r²SCAN gives potassium calcium fluorocarbonate (space group P6̄m2) a computed min. direct gap of 4.97 eV.

VASP (PBE, half hole) predicts that H2N–Si(CH2)–NH–Si–H dimers at +1.5% strain has a N 1s binding energy shift of 0.29 eV and a ΔBE(Si 2p, right atom) of 0.97 eV.

r2SCAN+U+rVV10 predicts that FeGaO₂Cl₂ (space group P2₁) has a ρ of 3.18 g/cc and an energy above the convex hull of competing phases of 76 meV atom⁻¹.

HSE gives cubic pyrochlore scandium digermanate a computed min. direct gap of 5.71 eV.

HSE06+D3 predicts that plumbous chloride (space group P4/nmm) has a computed band gap of 4.28 eV. Experiment gives PbCl2 (Pnma) a band gap of 4.86 eV (probably a direct gap, at an unstated temperature, from optical spectra, on microcrystals embedded in NaCl).

optB86b-vdW gives plumbic oxide (space group P3̄m1) a ρ of 8.93 g/cc and an energy above the convex hull of competing phases of 118 meV atom⁻¹. In experiments on PbO2 (phase not stated), the density is 9375 kg/m³ (tetragonal).

the study of doping limits (r2SCAN, against HSE06's band edges) gives BaNH (space group Pnma) a p-type Fermi level limit above Ev of 1.60 eV.

r²SCAN predicts that cerium monoarsenide (space group Fm3̄m) has a ρ of 6.32 g/cc, an energy above the convex hull of competing phases of -294 meV atom⁻¹, an E_coh of 5.17 eV per atom and a Fermi-level density of states of 0.80 per eV per atom. Experimentally, it has a cohesive energy of 247 kcal/mol (six-coordinate structure).